Task: estimate the hybrid DFT (HSE06) result for TlSr2MnCl8 (space group P2/m, #10).
Answer: theoretical minimum direct band gap 1.02 eV and theoretical fundamental gap including spin–orbit effects 1.00 eV

Q: What does r²SCAN+rVV10 give for WMo2Te4Se2 (space group P3m1, #156)?
A: The theoretical minimum direct band gap is 0.25 eV and the theoretical fundamental gap including spin–orbit effects is 0.00 eV.

Measurements on N2 (Pa-3) find an optical gap of 8.5 eV (film, 6 K, VUV absorption).
Q: What does hybrid DFT (HSE06) give for γ-N?
A: The theoretical minimum direct band gap is 9.38 eV and the theoretical fundamental gap including spin–orbit effects is 9.12 eV.

Q: What does hybrid DFT (HSE06) give for YInTe2 (space group P2/m, #10)?
A: The theoretical minimum direct band gap is 1.42 eV, the theoretical fundamental gap including spin–orbit effects is 0.95 eV and the theoretical minimum vertical band gap in the presence of SOC is 1.30 eV.

Q: What does hybrid DFT (HSE06) give for CrUI6 (space group C2/m, #12)?
A: The theoretical minimum direct band gap is 1.60 eV.

Task: estimate the hybrid DFT (HSE06) result for MgMn2O4 (space group P21).
Answer: theoretical minimum direct band gap 2.82 eV

Task: estimate the hybrid DFT (HSE06) result for Ba2Si2O5(OH)2·H2O (space group Fdd2, #43).
Answer: theoretical minimum direct band gap 6.59 eV and theoretical fundamental gap including spin–orbit effects 6.59 eV

Task: estimate the hybrid DFT (HSE06) result for LiMo6Cl13 (space group P-1, #2).
Answer: theoretical minimum direct band gap 3.65 eV and theoretical fundamental gap including spin–orbit effects 3.62 eV

Q: What does hybrid DFT (HSE06) give for KGaTi2O6 (space group C2/c)?
A: The theoretical minimum direct band gap is 5.18 eV and the theoretical fundamental gap including spin–orbit effects is 5.16 eV.

Task: estimate the r²SCAN+U+rVV10 result for C12H20CoN2O12 (space group P-1, #2).
Answer: theoretical minimum direct band gap 2.49 eV

Q: What does hybrid DFT (HSE06) give for LiSbS2 (space group C2/c, #15)?
A: The theoretical minimum direct band gap is 1.00 eV, the theoretical fundamental gap including spin–orbit effects is 0.89 eV and the theoretical minimum vertical band gap in the presence of SOC is 0.91 eV.

Task: estimate the hybrid DFT (HSE06) result for K2TlVSe4 (space group I-42m).
Answer: theoretical minimum direct band gap 2.15 eV, theoretical fundamental gap including spin–orbit effects 2.08 eV and theoretical minimum vertical band gap in the presence of SOC 2.08 eV

Task: estimate the DFT (r2SCAN) result for Sr2H3Br (space group P-3m1, #164).
Answer: theoretical minimum direct band gap 2.73 eV

Task: estimate the r²SCAN+U result for MgCo3(P2O7)2 (space group P21/c, #14).
Answer: theoretical minimum direct band gap 3.22 eV

Q: What does hybrid DFT (HSE06) give for BaPrTcN4 (space group P21/m) (remark: 4f levels left out)?
A: The theoretical minimum direct band gap is 2.73 eV.

Q: What does hybrid DFT (HSE06) give for SrCa2MgF8 (space group P2/m, #10)?
A: The theoretical minimum direct band gap is 8.86 eV and the theoretical fundamental gap including spin–orbit effects is 8.86 eV.